First-principles data

| Crystal | Symmetry | Case | Method | Remark | net magnetic moment μ [μ_B/atom] | experiment |
|---|---|---|---|---|---|---|
| bunsenite (nickel monoxide) | - | (001) in-plane biaxial strain of +0.75% | LDA (VWN) | not the ground state | 0.00 | - |
| tetragonal monostrontium ruthenate | I4/mcm, #140 | (001) in-plane biaxial strain of -0.8% | PW91 | - | 0.35 | unstrained SrRuO3 (orthorhombic distorted perovskite (GdFeO3 type), Pnma): saturation moment per atom = 0.28 μB (high-field magnetization) |
| Fe₃SnGe | R3m, #160 | - | PBE | - | 1.19 | - |
| L10 PtMn | - | shear strain of +1.5% between the [100] and [001] directions | PBE | - | 0.00 | - |
| Fe2TiO5 | Cmcm | +3% biaxial strain in the (100) plane, other dimensions held | PBEsol | - | 0.00 | - |
| cobalt difluoride | P4₂/mnm, #136 | +1.6% biaxial (001) strain at constant perpendicular cell length | LDA | - | 1.00 | - |
| VPtSe₄ | P2/m, #10 | - | PBE+D3(BJ) | - | 0.21 | - |
| MnCo₂NiAl₄ | Cmmm, #65 | Cmmm ordering, 71% unlike pairs | PBEsol | - | 0.11 | - |
| HfVO4 | P-4m2 | - | LDA | - | 0.17 | - |
| Fe3Mn2Ni7 | Pmmm | - | PBE | - | 1.58 | - |
| Sr₃MgNi₄O₈ | Pmmm, #47 | - | r²SCAN | - | 0.01 | - |
| WCrO₆ | P4/mmm, #123 | - | PBE | - | 0.02 | - |
| Fe2CoPdB2 | Pma2 | on the lattice of Fe2CoNiB2 | PBEsol | - | 0.62 | - |
| grattarolaite (Fe₃PO₇) | - | (0001) in-plane biaxial strain of +1.2% | LDA | not the ground state | 1.36 | - |
| manganese diiodide | - | freestanding sheet, lattice fixed to that of MgI₂ | PBE | - | 1.67 | - |
| CuIn₂SnO₆ | P6̄m2, #187 | (0001) in-plane biaxial strain of -0.5% | PBEsol | - | 0.10 | - |
| Fe₂Zn₂C | Cmcm, #63 | - | PBE | - | 0.32 | - |
| Na₂Li₄MnO₅ | I4mm, #107 | - | PBE+U | - | 0.25 | - |
| IrCo₃ | Cmmm, #65 | (001) in-plane biaxial strain of +3% | LDA | - | 1.21 | - |
| Cr3MnSi4 | R3 | - | PBEsol | doubtful | 0.21 | - |
| Fe₂Ni | Cmme, #67 | - | PBEsol | - | 1.70 | - |
| CaNi₅ | P6/mmm, #191 | - | LDA | - | 0.00 | - |
| Mn₂PAs | Pmn2₁, #31 | (001) in-plane biaxial strain of -1.5% | PBEsol | - | 0.71 | - |
| PbBiFeTiO6 | Imm2 | -1% biaxial strain in the (100) plane | PBEsol | - | 0.50 | - |